Tl6SI4 (P4/mnc): calculated and measured properties

Lattice constant c
- calculated, vdW-DF-cx: 9.565 Å
- calculated, PBE: 9.949 Å
- calculated, r²SCAN: 9.801 Å
- calculated, rev-vdW-DF2: 9.674 Å
- calculated, LDA: 9.366 Å
- calculated, HSE06: 9.932 Å
- calculated, optB86b-vdW: 9.639 Å
- calculated, MS2: 9.68 Å
- calculated, PBEsol: 9.561 Å
- calculated, r2SCAN-L: 9.84 Å
- calculated, r2SCAN+D3: 9.682 Å
- calculated, PBE0: 9.942 Å
- calculated, r2SCAN+rVV10: 9.635 Å
- calculated, optB88-vdW: 9.711 Å
- experiment: 9.588 Å (293 K, diffraction)

Lattice constant a
- calculated, PBEsol: 9.054 Å
- calculated, OFR2: 9.11 Å
- calculated, rVV10: 9.254 Å
- calculated, PBE0: 9.46 Å
- calculated, HSE06: 9.475 Å
- calculated, r²SCAN: 9.333 Å
- calculated, PBE: 9.56 Å
- calculated, PBE+D3: 9.166 Å
- calculated, HSE06+D3: 9.007 Å
- calculated, vdW-DF-cx: 9.064 Å
- calculated, LDA: 8.828 Å
- calculated, rev-vdW-DF2: 9.202 Å
- calculated, r2SCAN+rVV10: 9.123 Å
- calculated, optB86b-vdW: 9.162 Å
- experiment: 9.176 Å (293 K, diffraction)

Volume
- calculated, r²SCAN: 38.8 Å³/atom
- calculated, r2SCANh: 38.99 Å³/atom
- calculated, optB86b-vdW: 36.78 Å³/atom
- calculated, vdW-DF3-opt2: 36.63 Å³/atom
- calculated, LDA: 33.18 Å³/atom
- calculated, PBE0: 40.44 Å³/atom
- calculated, revPBE+D3: 37.02 Å³/atom
- calculated, PBEsol: 35.62 Å³/atom
- calculated, HSE06: 40.5 Å³/atom
- calculated, PBE: 41.36 Å³/atom
- calculated, r2SCAN0: 39.03 Å³/atom
- calculated, HSEsol: 36.56 Å³/atom
- calculated, r2SCAN+D3: 37.13 Å³/atom
- calculated, BEEF-vdW: 43.9 Å³/atom
- experiment: 36.69 Å³/atom (293 K, diffraction)